Calculated properties

compound; symmetry; case; method; remark; result; measured
Ga₂InAl₂As₅; Cm, monoclinic; +2.4% (010) biaxial strain; DD-PBE0; -; calculated minimum direct band gap 0.770 eV; -
Ga2Al2As3Sb; Fmm2; -; DFT-r2SCAN; -; formation enthalpy -0.45 eV atom⁻¹; -
AlZn₂; Cmmm, orthorhombic; -; DFT-r2SCAN; -; DOS within ~0.2 eV of EF 0.271 states/eV per atom; -
B2 MnNi; -; -1.6% uniaxial strain parallel to [110]; DFT-PBEsol; -; V/N 11.8 Å3/atom; unstrained MnNi (Pm-3m): volume = 13.23 Å³/atom (diffraction)
fluorite-type barium fluoride; -; -; DFT-HSE06; -; calculated E_gap 8.78 eV; band gap = 10.5 eV
Sc₄N₃; Pm3̄m, cubic; -; DFT-r2SCAN; -; DOS within ~0.2 eV of EF 0.495 states/eV per atom; -
GaLaO₂S; P4mm, tetragonal; -; r2SCAN+rVV10; -; effective mass of electrons 0.24 m0; -
Sr2SiN2F2; P-3m1; -; DFT-r2SCAN; -; V/N 18.3 Å3/atom; -
SrBe2PAs; I4mm; -; DFT-PBEsol; without LO-TO splitting; highest optical phonon frequency at Γ 548 cm^-1; -
Co₃Ir₃MoTi; P4̄m2, tetragonal; -; r2SCAN+rVV10; -; DOS within ~0.2 eV of EF 0.540 states/eV per atom; -
NiMnBaSbAs; C222₁, orthorhombic; -; DFT-PBEsol; -; calculated E_gap 0.00 eV; -
Co₆Ti₄ScLu; I4/mmm, tetragonal; at 7.5 GPa; PBEsol+DMFT; -; calculated E_gap 0.00 eV; -
V2MoS5Te; P3m1; -; DFT (LDA); -; "DOS within ~0.2 eV of EF 0.577 states/eV per atom; degree of spin polarisation around EF -27.70 %; maximum local spin moment 0.607 μ_B"; -
Au₂SrBaSi₄P₆; Pm, monoclinic; -; DFT-r2SCAN; -; effective mass of electrons 0.61 m0; -
silver tungsten sulfide (Ag₂WS₄); I4̄2m, tetragonal; +1% uniaxial strain parallel to [100]; r2SCAN+rVV10; -; lowest q = 0 optical phonon frequency ν_opt (minus sign if imaginary) 47.44 cm^-1; -
ZnMgO₂; I4₁/amd, tetragonal; -; DFT-PBEsol; -; "lowest q = 0 optical phonon frequency ν_opt (minus sign if imaginary) 157.1 cm^-1; directionally averaged lattice thermal conductivity κL at 300 K 14.05 W/m·K; lattice thermal conductivity κ⊥ (normal to c) at 300 K 14.48 W/m·K; orientation-averaged phonon thermal conductivity at 300 K for isotopically pure material 14.22 W/m·K"; -